{"compound": "HgZnTe2", "space_group": "No. 156", "system": "neutral antisite mercury on the tellurium sublattice (Hg_Te) (next to 3 Hg and 1 Zn), simulation box of 36 atoms", "method": "PBEsol", "average outward displacement of the defect's nearest neighbors [Å]": -0.059, "maximum host-atom displacement Δr_max [Å]": 1.083}
{"compound": "C15 ZrMo2", "space_group": "No. 227", "method": "PBEsol", "density of states within about 0.4 eV of the Fermi energy [states/eV per atom]": 0.623}
{"compound": "W3PdGe2Si3", "space_group": "No. 42", "method": "PET-MAD-S 1.6 (machine-learned potential)", "average volume per atom [Å³/atom]": 14.3}
{"compound": "Co3Ni3Sn4Te3S", "space_group": "No. 8", "method": "r²SCAN", "remark": "doubtful: it relaxed to a cell whose proportions differ from the given one's by over 8%", "density of states within about 0.4 eV of the Fermi energy [states/eV per atom]": 0.623}
{"compound": "α-PbO2-type germanium dioxide", "space_group": "No. 60", "method": "PBE", "average volume per atom [Å³/atom]": 9.5, "observed": "GeO2 (P42/mnm): volume = 9.22 Å³/atom (diffraction)"}
{"compound": "AlN (aluminum nitride)", "system": "neutral vacancy on the aluminum sublattice (V_Al) in a sheet, 32-atom supercell, N-rich conditions", "method": "PBEsol", "formation energy [eV]": 8.46}
{"compound": "PbSnO2", "space_group": "No. 99", "system": "two-dimensional (2D) nanosheet, thickness 1 layer", "method": "rev-vdW-DF2", "remark": "doubtful", "electron affinity [eV]": 2.12}
{"compound": "Sn2S3Se", "space_group": "No. 26", "system": "two-dimensional (2D) nanosheet, thickness 1 layer", "method": "PBE+D3(BJ)", "mean nearest-neighbor separation [Å]": 2.604, "thickness d from the bottommost to the topmost atom [Å]": 3.114, "unit cell dimension a [Å]": 3.700, "b-axis length [Å]": 6.399}
{"compound": "SrCeO3 (strontium cerate)", "space_group": "No. 156", "method": "HSE06", "calculated band-gap energy [eV]": 3.47}
{"compound": "In3Ga2AlP6", "space_group": "No. 8", "system": "carbon at the phosphorus position (C_P) (site 4 of 6), 1/18 substitution", "method": "PBE", "calculated widest band gap in the vicinity of the Fermi level [eV]": 0.926, "calculated HOMO-LUMO gap [eV]": 0.000}
{"compound": "Cd4SeTe3", "space_group": "No. 160", "system": "aluminum at the cadmium position (Al_Cd) (site 3 of 4), 1/16 substitution", "method": "PET-OMat-S (machine-learned potential)", "substitution energy [eV]": 0.35}
{"compound": "Nb2Mo3(110) surface", "space_group": "No. 12", "system": "12.7 Å thick", "method": "PBEsol", "WF [eV]": 4.08}